First-principles data

[GGA-PBEsol] Fe2Co4Si3Ge (Pmm2), uniaxial strain ∥ [001]: +2%: electronic density of states near the Fermi level (within about 0.2 eV) = 0.753 states/eV per atom, spin polarization around the Fermi energy = -25.87 %, max. atomic spin moment ms = 1.984 μB, ΔE vs. the undeformed cell = 3.721 meV atom⁻¹, uniaxial stress (tension positive) = 5.315 GPa
[SOGGA11] NaICl2 (P63/mmc): average volume per atom = 39.4 Å³/atom
[GGA-PBEsol] CaTiO3 (P4mm): me* = 0.64 m0
[rSCAN] K2CN2 (I4/mmm) (remark: doubtful: it includes the strain energy of another functional's geometry): formation energy = -0.56 eV/atom
[r²SCAN] Ba4AgAuO6 (Cmcm), external pressure of 10 GPa: directional harmonic mean hole mass ⟨1/mh*⟩⁻¹ = 0.695 m0
[N12] TaW3S8 (P-6m2) (remark: doubtful): electronic density of states near the Fermi level (within about 0.4 eV) = 0.186 states/eV per atom
[GGA-PBEsol] Li3Y3Pd2PtSi3 (Cc): formation energy = -0.78 eV/atom
[PET-OMat-S (machine-learned potential)] TaNbRu2Co2 (Imm2): average volume per atom = 14.2 Å³/atom
[LDA] TaTiCo10 (Pmmm): electronic density of states near the Fermi level (within about 0.4 eV) = 1.217 states/eV per atom, spin polarization around the Fermi energy = -31.88 %, max. atomic spin moment ms = 1.302 μB
[r²SCAN+rVV10] Ag5In2 (Cccm): electronic density of states near the Fermi level (within about 0.4 eV) = 0.299 states/eV per atom
[OFR2] Nb3Pd4Si4 (Immm) (remark: doubtful: it includes the strain energy of another functional's geometry): formation energy = -0.55 eV/atom
[GGA-PBEsol] BaNiO2 (P3121), up-up-down magnetic order (remark: doubtful): net spin moment = 0.10 μB/atom
[PET-MAD-S 1.6 (machine-learned potential)] Rb2AgAuH6 (I4/mmm): GH = 18.34 GPa, Young's modulus (Voigt–Reuss–Hill average) = 41.50 GPa, elastic stiffness coefficient c11 = 44.97 GPa, elastic stiffness coefficient c12 = 4.05 GPa, elastic stiffness coefficient c13 = 5.64 GPa, elastic stiffness coefficient c33 = 48.64 GPa
[r²SCAN] SrGe2I6 (C2/m): me* = 0.48 m0
[PET-OMat-S (machine-learned potential)] LuCoAl2 (Cmcm): formation energy = -0.54 eV/atom
[LDA] Ga5AlP3As3 (P3m1) (remark: doubtful: it includes the strain energy of another functional's geometry): formation energy = -0.38 eV/atom
[GGA-PBEsol] FePd5Sb (P4/mmm), uniaxial strain ∥ [110]: -2.25%: net spin moment = 0.00 μB/atom
[GGA-PBEsol] MnRu (Imma): formation energy = 0.17 eV/atom
[GGA-PBEsol] Cd3Zn2STe4 (Cm): directional harmonic mean hole mass ⟨1/mh*⟩⁻¹ = 0.168 m0
[r²SCAN] Al2TaNbO8 (Pnc2), external pressure of 12 GPa: a = 4.694 Å, lattice constant b = 4.413 Å, unit-cell parameter c = 11.13 Å, mass per unit volume = 6.564 g/cm3, mean nearest-neighbour (NN) spacing = 1.857 Å
[M05-2X] InSbSSe2 (P3m1), under uniaxial strain of +1% in the [11-20] direction, other dimensions fixed: onset of the high-absorption region (α ≥ 10/μm) = 3.628 eV, reflectance at 589 nm = 27.11 %, optical constant n at 589 nm = 3.173, extinction coefficient κ (λ = 589 nm) = 0.000, optical constant n at 193 nm = 2.319, extinction coefficient κ (λ = 193 nm) = 3.423
[HSE] ZnTlGaSe2Te2 (C2): calculated band gap Eg = 0.91 eV
[SevenNet-0 (machine-learned potential)] Ti2Te3 (R-3): formation energy = -0.77 eV/atom
[r²SCAN+D3(BJ)] C18H12ClN3O3 (P-1), external pressure of 8 GPa: average volume per atom = 7.7 Å³/atom; vs experimental value: C18H12ClN3O3 (P-1) at ambient pressure: volume 10.51 Å³/atom (293 K, diffraction)